First-principles data

Crystal, Space group, Case, Method, Remark, Result, experiment
intermetallic RuCo3Ni2, "Amm2, orthorhombic", -, DFT-LDA, doubtful: it includes the strain energy of another functional's geometry, ΔEf 0.08 eV atom⁻¹, -
Sr2PdH4, I4/mmm, -, r²SCAN, -, D_calc 4.522 g cm⁻³; mean distance to the closest neighbouring atom 2.092 Å; lattice constant a 3.817 Å; c lattice constant 14.40 Å; mean Sr-site bond distance (CN = 8) 2.576 Å, -
intermetallic YAu2Zn5, "Immm, orthorhombic", ε_biax = -1.5% in the (001) plane, PET-OMAD-S (machine-learned potential), -, atomic volume 17.0 A^3/atom, -
MgCdSe2 (magnesium cadmium selenide), "P-4m2, tetragonal", at the lattice parameters of MgCdS2, DD-r2SCANH, -, calculated energy band gap 3.31 eV, -
MnCoS2, P-4m2, -, HSE, doubtful: it includes the strain energy of another functional's geometry, ΔEf 0.09 eV atom⁻¹, -
Al3As2Se, "P-3m1, trigonal", -, GGA-PBEsol, -, ΔEf -0.38 eV atom⁻¹, -
tetragonal calcium disilicide, -, -, HSE, -, calculated energy band gap 0.00 eV, "band gap 0 eV (a metal, no gap)"
Ca2Ge4Se3S3, "P2/m, monoclinic", at the lattice parameters of Ca2Sn4Se3S3, GGA-PBEsol, -, hole effective mass (harmonic mean over directions) 0.288 mₑ, -
C6H2B2Cl2O4, "P-1, triclinic", external pressure of 1 GPa, r2SCAN+D3(BJ), -, lowest ω_opt(Γ) (< 0 if imaginary) 67.27 cm^-1, -
intermetallic SrEu4Mg, "P4/mmm, tetragonal", -, HSE, -, elastic constant C13 10.08 GPa; elastic constant C33 18.42 GPa; elastic constant C44 14.48 GPa; max. atomic spin moment ms 7.292 μ_B; Poisson's ratio νH in the Hill approximation 0.223; longitudinal sound speed in the polycrystalline material 2.459 km/s, -
Zn2Si2P3Sb, "C2, monoclinic", -, HSE, -, atomic volume 21.0 A^3/atom, -
rutile tantalum dioxide, -, ε_biax = -3.6% in the (110) plane, r²SCAN, -, lattice constant a 4.917 Å; c lattice constant 2.750 Å; D_calc 10.65 g cm⁻³; mean distance to the closest neighbouring atom 1.966 Å; minimum first-shell distance around O 1.924 Å; largest O–ligand distance in the first coordination shell 2.074 Å, "unstrained TaO2 (tetragonal, P42/mnm): a = 4.709, c = 3.065 Å, density 10 g/cm³ (298 K)"